| compound | space group | method | result | measured |
|---|---|---|---|---|
| Li3YAc2Se6 | C2/m | r2SCAN+rVV10 | heat of formation -1.98 eV per atom | - |
| La2CoInBi | P4/mmm | r2SCAN+rVV10 | mean Bader effective charge QB of La 1.22 e; mean Bader effective charge QB of Co -1.00 e; mean Bader effective charge QB of In -0.03 e; mean Bader effective charge QB of Bi -1.41 e | - |
| Ba₃BiO₆ | R3̄, No. 148 | r2SCAN | magnetic moment on the oxygen atom 0.16 μB | - |
| CoNa₄O₃ | Cc, No. 9 | r2SCAN+U | volume per atom 14.5 Å3/atom | volume = 14.67 Å³/atom (diffraction) |